Simulation summary

TiPN3 in Amm2 by AM05 => bulk modulus B$_0$ 183 GPa
half-Heusler BiPtDy by DFT (PBE) => bulk modulus B$_0$ 75 GPa
ilmenite-type CoMnO$_3$ by SevenNet-0 (machine-learned potential) => bulk modulus B$_0$ 132 GPa
TiSiC$_2$ in P3m1 by SevenNet-0 (machine-learned potential) => bulk modulus B$_0$ 217 GPa
Nb$_3$W in P4/mmm, using the WMo$_3$ cell parameters by DFT (PBEsol) => bulk modulus B$_0$ 303 GPa
NbN in Fm-3m by PET-MAD-S 1.6 (machine-learned potential) => bulk modulus B$_0$ 251 GPa; vs lab value: bulk modulus 292 GPa (single crystal, from measured single-crystal elastic constants)
rock-salt BaSe in Fm-3m by DFT (PBE) => bulk modulus B$_0$ 36 GPa; vs lab value: bulk modulus 43.4 GPa
Mg$_3$SSe$_2$ in I-4m2 by PET-OMat-S (machine-learned potential) => bulk modulus B$_0$ 48 GPa
LiSb in P4/mmm by vdW-DF => bulk modulus B$_0$ 37 GPa
spinel Y$_2$CdSe$_4$ by DFT (r2SCAN) => bulk modulus B$_0$ 58 GPa
B1 indium monoarsenide by DFT (PBE) => bulk modulus B$_0$ 62 GPa; vs lab value: bulk modulus 40.6 GPa (6-coordinate, high-pressure phase)
Pd5Co3Ni2 in Cmmm by MACE-MPA-0 (machine-learned potential) => bulk modulus B$_0$ 177 GPa
ordered HgSe$_{0.5}$Te$_{0.5}$ in P-4m2, using the Cd$_2$SeTe cell parameters by DFT (PBE) => bulk modulus B$_0$ 43 GPa
ordered Ta$_{0.5}$Nb$_{0.5}$C in C2/m by MACE-MPA-0 (machine-learned potential) => bulk modulus B$_0$ 359 GPa
GeSnSTe in P4/mmm by PET-OMat-S (machine-learned potential) => bulk modulus B$_0$ 55 GPa
Ga3P2As in P3m1, on the lattice of In3P2As by r2SCAN+rVV10 => bulk modulus B$_0$ 21 GPa
InAlAsSb in P3m1 by DFT (PBEsol) => bulk modulus B$_0$ 54 GPa
W$_3$Ti$_2$ in C2/m by MACE-MPA-0 (machine-learned potential) => bulk modulus B$_0$ 210 GPa
SnSiSb2 in P4/mmm by MACE-MPA-0 (machine-learned potential) => bulk modulus B$_0$ 58 GPa
wurtzite magnesium telluride by DFT (PBEsol) => bulk modulus B$_0$ 36 GPa
ZnTi$_3$ in Pm-3m, using the Ti$_3$Au cell parameters by DFT (r2SCAN) => bulk modulus B$_0$ 100 GPa
Pt$_3$Fe$_2$Mn in P2/m by PET-OMat-S (machine-learned potential) => bulk modulus B$_0$ 178 GPa
Ag$_2$KPS$_4$ in I-42m by DFT (PBE) => bulk modulus B$_0$ 37 GPa
ordered In$_{0.5}$Sc$_{0.25}$Al$_{0.25}$N in P3m1, using the In$_2$GaAlN$_4$ cell parameters by DFT (PBE) => bulk modulus B$_0$ 173 GPa